The (01-12) face of Be7Cu5Ni [No. 160] (non-spin-polarized) was studied in r2SCAN, where its surface energy equals 2.25 J/m².

ZnBa2S3 [No. 62] was studied in r2SCAN, where its energy of formation equals -1.96 eV per atom.

Within r2SCAN, SbSiTe3 [C2/m] (carriers: electrons, per-atom: 0.05) is found to have a superconducting temperature with 0.05 electrons per atom in r2SCAN of 5.6 K, a superconducting temperature by anisotropic theory with 0.05 electrons per atom in r2SCAN of 5.8 K, an electron-phonon coupling λ with 0.05 electrons per atom in r2SCAN of 0.92 and a logarithmic mean energy of the phonons that couple with 0.05 electrons per atom in r2SCAN of 7.9 meV.

Within r2SCAN, ScAlF6 [R-3] is found to have a calculated least direct gap of 7.52 eV.

In2MgGeN4 [No. 82] was studied in an optimally tuned hybrid (PBE-based, with a spin-orbit correction), where its calculated excess of the least direct gap over the band gap, by the optimally tuned hybrid equals 0.00 eV.

KLiC12 [P6/mmm] was studied in r2SCAN, where its density equals 2.20 g/cm³, its energy above competing phases equals 13 meV/atom, its cohesive energy equals 6.73 eV/atom and its states at Fermi level equals 0.21 per eV per atom.

Experimentally, NiTe2 (P-3m1) has a volume of 22.94 Å³/atom (diffraction). Within r2SCAN, NiTe2 [Pnma] is found to have a volume of 22.9 Å³ per atom.

The (100) face of IrMgH2 [No. 123] was studied in PBEsol, where its surface energy equals 1.26 J/m².

CsNaY3O2F9 [No. 40] was studied in HSE06, where its calculated least direct gap equals 6.61 eV.

Na2CsGe2Cl7 [No. 42] was studied in r2SCAN, where its bulk modulus equals 15 GPa.

Cu3Nb4ZrSc [No. 129] was studied in anisotropic Eliashberg theory in PBEsol, where its superconducting temperature by anisotropic Eliashberg theory equals 11.0 K.

MgPb3SeS3 [No. 217] was studied in r²SCAN+rVV10, where its density equals 6.86 g/cm³ and its cohesive energy equals 3.75 eV/atom.